Formula, Space group, System, Method, Result, lab value
LiGaRh4O8, F-43m, -, DFT-r2SCAN, volumetric mass density 6.73 g/cm^3; energy above the convex hull of competing phases 11 meV atom⁻¹; cohesive energy per atom 4.75 eV per atom, -
Mg3Rh, P-1, -, DFT-PBEsol, average volume per atom 17.8 Å^3/atom, Mg3Rh (P63cm): volume 18.62 Å³/atom (diffraction)
BaLu2ZnO5, Pnma, -, DFT-r2SCAN, ε∞ (r2SCAN) 4.27, -
B2 LuAu, Pm-3m, -, DFT-r2SCAN, magnetic moment 0.00 μ_B/atom, -
NiMnAl2O6, R3, compare: mixture, LDA against the same mixture, energy above the competing phase assemblage in the local-density approximation 53 meV atom⁻¹, -
Cr3AlB2, Pmmm, -, DFT-r2SCAN, bulk modulus B 189 GPa, -
TlCuAu4S3, Ibam, -, r²SCAN+rVV10, average volume per atom 20.9 Å^3/atom, -
InNbO4, P2/c, -, DFT-HSE06, calculated bandgap energy 4.86 eV, -